{"compound": "Pb3Si2", "space_group": "R-3m, rhombohedral", "method": "DFT (LDA)", "volume per atom [Å³/atom]": 29.4}
{"compound": "MgRh5", "space_group": "P-62m, hexagonal", "system": "+2% (0001) biaxial strain", "method": "HSE03", "volume per atom [Å³/atom]": 14.3}
{"compound": "YVO4", "space_group": "P4/nbm, tetragonal", "expt.": "YVO4 (I41/amd): volume 13.28 Å³/atom (diffraction)", "method": "PET-OMat-S (machine-learned potential)", "volume per atom [Å³/atom]": 12.1}
{"compound": "Sc6NiRu2Ir3", "space_group": "C2/m, monoclinic", "method": "DFT-r2SCAN", "volume per atom [Å³/atom]": 16.3}
{"compound": "Hg2GaAl", "space_group": "C2/m, monoclinic", "method": "rMS-RPBEl", "volume per atom [Å³/atom]": 20.5}
{"compound": "MgCdSTe", "space_group": "Pmm2, orthorhombic", "system": "-3% (001) biaxial strain", "method": "DFT-PBEsol", "volume per atom [Å³/atom]": 27.8}
{"compound": "Lu2B", "space_group": "Fm-3m, cubic", "method": "DFT-PBEsol", "volume per atom [Å³/atom]": 19.4}
{"compound": "LuScSe2", "space_group": "R3m", "method": "DFT-HSE06", "volume per atom [Å³/atom]": 21.3}
{"compound": "Rb2TeO3", "space_group": "P321, trigonal", "system": "+1.5% (0001) biaxial strain", "expt.": "unstrained Rb2TeO3 (C2/m): volume 22.73 Å³/atom (diffraction)", "method": "optB86b-vdW", "volume per atom [Å³/atom]": 23.1}
{"compound": "Lu2TaNbSe8", "space_group": "P2", "method": "DFT-HSE06", "volume per atom [Å³/atom]": 24.4}
{"compound": "Pt8Co2ZnHg", "space_group": "I4/mmm, tetragonal", "method": "vdW-DF2", "volume per atom [Å³/atom]": 16.8}
{"compound": "Mg2NiCu3", "space_group": "R-3m", "method": "DFT (LDA)", "volume per atom [Å³/atom]": 13.1}
{"compound": "LuPd2Ge2", "space_group": "I4/mmm", "method": "DFT-r2SCAN", "volume per atom [Å³/atom]": 17.8}
{"compound": "WC-type HfS", "space_group": "P-6m2, hexagonal", "system": "-1.2% (11-20) biaxial strain", "method": "MS2", "volume per atom [Å³/atom]": 16.7}
{"compound": "LiAlO2", "space_group": "R-3m, rhombohedral", "expt.": "LiAlO2 (P41212): volume 10.43 Å³/atom (345 K, diffraction)", "method": "MACE-MPA-0 (machine-learned potential)", "volume per atom [Å³/atom]": 10.0}
{"compound": "Ga5P4As", "space_group": "Imm2, orthorhombic", "method": "DFT (LDA)", "volume per atom [Å³/atom]": 20.2}